compound & space group & case & measured & functional & remark & result \\
\hline
platinum palladium silicide PtPdSi & I$\bar{4}$m2, tetragonal & neutral platinum-on-silicon antisite defect, vs. pure elements, 24 atoms/cell & - & DFT (PBE) & doubtful: it includes the strain energy of another functional's geometry & formation enthalpy 3.50 eV \\
Ni3In2Sb2 & Cm & Co substituting for Ni (next to 3 In, 2 Ni and 3 Sb), 6.67% Co & - & DFT (PBE) & - & DOS within ~0.4 eV of E$_{F}$ 0.511 states/eV per atom \\
intermetallic RuNiAgAl$_{2}$ & I4mm, tetragonal & iridium incorporated on the ruthenium sublattice, 1 out of 5 & - & AM05 & - & DOS within ~0.4 eV of E$_{F}$ 0.451 states/eV per atom \\
intermetallic Ni$_{5}$CuAl$_{6}$ (010) & Cmmm, orthorhombic & thickness t = 6.1 Å & - & DFT (PBEsol) & - & DOS within ~0.2 eV of E$_{F}$ 0.476 states/eV per atom \\
cubic aluminium nitride & F$\bar{4}$3m, cubic & - & AlN (P63mc): formation enthalpy = -1.65 eV/atom (298 K, Kubaschewski thermochemical tables) & DFT (r2SCAN) & - & formation energy from the elements -1.67 eV per atom \\
C$_{3}$Ge$_{2}$Si$_{5}$ & Cm, monoclinic & neutral germanium-on-silicon antisite defect (site 5 of 5), vs. pure elements, 30 atoms/cell & - & DFT (PBE) & - & formation enthalpy 0.59 eV \\
intermetallic Ag$_{2}$NiSn (100) & P4/nmm, tetragonal & thickness t = 6.3 Å & - & DFT (PBE) & doubtful: it includes the strain energy of another functional's geometry & γ$_{surf}$ 0.82 J/m2 \\
CSSiZn (11$\bar{2}$0) & R3m, rhombohedral & thickness t = 6.6 Å & - & DFT (PBEsol) & - & electron affinity 3.90 eV \\
GeSSe & P3m1, trigonal & two-dimensional structure, N = 3 layers & - & PBE+D3(BJ) & - & average nearest-neighbour interatomic distance 2.478 Å; thickness excluding van der Waals radii 14.62 Å; average layer-to-layer distance 5.849 Å \\
ordered Sn$_{0.0625}$Ge$_{0.0625}$Si$_{0.875}$ & P$\bar{4}$m2, tetragonal & neutral silicon-on-tin antisite defect, 64-atom simulation cell & - & DFT (PBE) & - & average outward relaxation of the first-neighbor shell around the defect -0.175 Å; maximum displacement of a host atom from its unrelaxed position 0.175 Å \\
ordered MgS$_{0.5}$Se$_{0.5}$ & R$\bar{3}$m, rhombohedral & neutral magnesium vacancy, vs. pure elements, 28 atoms/cell & - & DFT (PBE) & - & formation enthalpy 4.18 eV \\
CuPt-ordered GaAlAs2 & R3m & Cd substituting for Al, 1 in 7 & - & DFT (r2SCAN) & - & theoretical largest gap near E$_{F}$ 1.121 eV; theoretical highest occupied to lowest unoccupied eigenvalue gap 0.000 eV \\
FeB-type hafnium monosilicide (100) & - & thickness t = 13.6 Å & - & DFT (PBE) & - & work function φ 2.78 eV \\
IrPtSi2 & P21/m & - & - & PW91 & - & volume 15.1 Å^3/atom \\
Ga4TeS3Se2 & P1 & - & - & DFT (PBE) & - & electron effective mass 0.17 m_0 \\
S$_{4}$SeTeZn$_{6}$ & P3m1, trigonal & - & - & DFT (PBE) & - & theoretical largest gap near E$_{F}$ 0.342 eV; theoretical highest occupied to lowest unoccupied eigenvalue gap 0.342 eV \\